Simulation summary

- trigonal Ca<sub>3</sub>Zn<sub>2</sub>Ga (space group No. 164), ε<sub>biax</sub> = -0.5% in the (10-10) plane: DFT (r2SCAN) volume 24.2 Å³/atom
- orthorhombic La<sub>4</sub>Au<sub>3</sub>Zn (space group No. 25): DFT (LDA) electronic density of states near the Fermi level (within about 0.2 eV) 0.904 states/eV per atom
- rhombohedral Cu<sub>2</sub>Cr<sub>3</sub>TaS<sub>8</sub> (space group No. 166), uud state: DFT (r2SCAN) net magnetic moment μ 0.21 μ_B/atom
- tetragonal ZrMn<sub>2</sub>Zn<sub>3</sub> (space group No. 123): DFT (PBEsol) volume 14.7 Å³/atom
- tetragonal Au<sub>2</sub>Mn (space group No. 139): OFR2 electronic density of states near the Fermi level (within about 0.2 eV) 0.302 states/eV per atom, mean Fermi velocity ⟨v<sub>F</sub>⟩ 8.536 10⁵ m/s, spin polarisation near the Fermi level 0.47 %, largest on-site spin moment 3.926 Bohr magnetons; vs lab value: ordered moment 3 μB (CaC2 type, for Mn)
- orthorhombic SiSe<sub>2</sub> (space group No. 72), at 2 gigapascals: LAK median of the energy distribution of optical transitions 6.807 eV
- tetragonal V<sub>4</sub>O<sub>5</sub> (space group No. 87): DFT (PBEsol) electronic density of states near the Fermi level (within about 0.2 eV) 0.767 states/eV per atom, spin polarisation near the Fermi level 53.93 %, largest on-site spin moment 1.017 Bohr magnetons
- orthorhombic MoW<sub>3</sub>Te<sub>8</sub> (space group No. 44), ε<sub>biax</sub> = -1% in the (010) plane: LAK calculated E<sub>g</sub> 0.93 eV
- orthorhombic KVHFI<sub>2</sub> (space group No. 47): DFT (PBEsol) electronic density of states near the Fermi level (within about 0.2 eV) 0.556 states/eV per atom, spin polarisation near the Fermi level 100 %, largest on-site spin moment 1.860 Bohr magnetons
- tetragonal LiReO<sub>4</sub> (space group No. 110): DFT (PBEsol) volume 14.9 Å³/atom; vs lab value: LiReO4 (P-1): volume 14.47 Å³/atom (diffraction)
- rhombohedral CuInSn<sub>6</sub> (space group No. 148): optB88-vdW electronic density of states near the Fermi level (within about 0.2 eV) 0.496 states/eV per atom
- monoclinic Pd<sub>3</sub>NiGe<sub>4</sub> (space group No. 6): DFT (LDA) calculated E<sub>g</sub> 0.00 eV
- tetragonal BaSrTi<sub>2</sub>O<sub>6</sub> (space group No. 123): rigid-ion Morse (force field) volume 12.4 Å³/atom
- orthorhombic PbGe<sub>2</sub>SSe<sub>2</sub> (space group No. 44): DFT (r2SCAN) absorption edge at α = 10 μm⁻¹ 1.450 eV, reflectance R at λ = 589 nm 48.58 %, RI at 589 nm 4.724, optical constant k at λ = 589 nm 1.996, RI at 193 nm 1.129, optical constant k at λ = 193 nm 1.976
- BaZnCdGa2 (space group Imm2), on the lattice of BaZnInGa2: HSE12s calculated E<sub>g</sub> 0.00 eV
- orthorhombic Hf<sub>2</sub>TaNiSi<sub>4</sub> (space group No. 25): DFT (LDA) electronic density of states near the Fermi level (within about 0.2 eV) 0.519 states/eV per atom